DFT results

Within r2SCAN+rVV10, orthorhombic BaGa4Se7 (BGSe) in No. 31 is found to have a shear modulus μ of 18 GPa and a Young modulus of 47 GPa. Measurements on BaGa4Se7 (Pc) find a Young's modulus of 57.6 GPa (single crystal, 289.85 K, nanoindentation).
rhombohedral CdCl2 (cadmium chloride) in No. 166 was studied in r2SCAN+rVV10, where its D_calc equals 4.11 g/cm3, its decomposition energy (negative if stable) equals -123 meV per atom and its cohesive energy per atom equals 2.75 eV per atom. In experiments on it, the density is 4.047 g/cm³ (C19) and the cohesive energy is 2.57 eV per atom (heats of formation).
Within HSE06 hybrid DFT, tetragonal Li3NbO4 (lithium orthoniobate) in No. 121 is found to have a formation energy of -2.47 eV per atom.
Within r2SCAN meta-GGA, CsK2Cu3P2 in R-3m is found to have a shear modulus μ of 15 GPa and a Young modulus of 39 GPa.
monoclinic Ag47S24I (101) in No. 10 (alt. termination) was studied in r2SCAN meta-GGA (remark: may be polar), where its surface energy σ equals 0.29 J m-2.
Within HSE06+D3, monoclinic Pb2UO5 in No. 14 is found to have a formation energy of -2.16 eV per atom.
Within r2SCAN meta-GGA, cubic Rh4Zr3Te4 in No. 215 is found to have a D_calc of 7.98 g/cm3, a decomposition energy (negative if stable) of -76 meV per atom and a cohesive energy per atom of 5.31 eV per atom.
Within r2SCAN meta-GGA, tetragonal Si7C6 in No. 115 is found to have a net spin moment of 0.00 μB/atom.
orthorhombic Ir2Zn2B (100) in No. 71 was studied in r2SCAN meta-GGA, where its WF equals 3.87 eV.
Within r2SCAN meta-GGA, monoclinic AlZrF7 in No. 14 is found to have a D_calc of 4.00 g/cm3, a decomposition energy (negative if stable) of 7 meV per atom and a cohesive energy per atom of 5.67 eV per atom.
monoclinic Ca7Zn16SiSb16 in No. 12 was studied in HSEsol, where its calculated Eg equals 0.59 eV.
Within r2SCAN meta-GGA, hexagonal HoRhBi in No. 189 is found to have a D_calc of 12.06 g/cm3, a decomposition energy (negative if stable) of 27 meV per atom and a DOS(EF) of 0.50 per eV per atom.
monoclinic NaSi3BO8 in No. 4 was studied in G0W0 from r2SCAN, where its calculated Eg^G₀W₀ equals 9.25 eV.
Within HSE06 hybrid DFT, RbLuO2 in R-3m is found to have a calculated Eg of 5.04 eV.
Lu2Rh2O7 in Fd-3m was studied in r2SCAN meta-GGA, where its D_calc equals 8.83 g/cm3, its cohesive energy per atom equals 5.87 eV per atom and its DOS(EF) equals 0.252 per eV per atom.
BaCuScS3 in Cmcm was studied in DD-r2SCANH with spin-orbit coupling, where its Eg^dir − Eg (DD-r2SCANH) equals 0.20 eV.
Within r2SCAN meta-GGA, monoclinic Ta3GeSi5 in No. 5 is found to have a D_calc of 9.51 g/cm3, a decomposition energy (negative if stable) of 31 meV per atom, a cohesive energy per atom of 6.08 eV per atom and a DOS(EF) of 0.33 per eV per atom.
Within HSE06 hybrid DFT, trigonal Ca7MgV4O12 in No. 156 is found to have a volume of 11.9 Å³ per atom.
Within r2SCAN+rVV10, tetragonal AgInI2 in No. 140 is found to have a volume of 32.5 Å³ per atom.
Within r2SCANh, tetragonal Mg15NiSn16P32 in No. 81 (remark: the magnetic order is undecided) is found to have a net spin moment of 0.03 μB/atom.
tetragonal BeAl2SiP4 in No. 121 was studied in DD-r2SCANH, where its calculated Eg equals 2.23 eV.
orthorhombic Pd3AsS5 (001) in No. 19 was studied in r2SCAN meta-GGA, where its ΔE_H* (r2SCAN) equals -0.21 eV.
InSbO2F4 in P21/c was studied in HSE06 hybrid DFT, where its calculated smallest direct gap equals 2.59 eV and its calculated energy gap including spin-orbit interaction equals 2.56 eV.
orthorhombic Ge3SeS2 in No. 62 was studied in HSE06 hybrid DFT, where its calculated smallest direct gap equals 1.59 eV.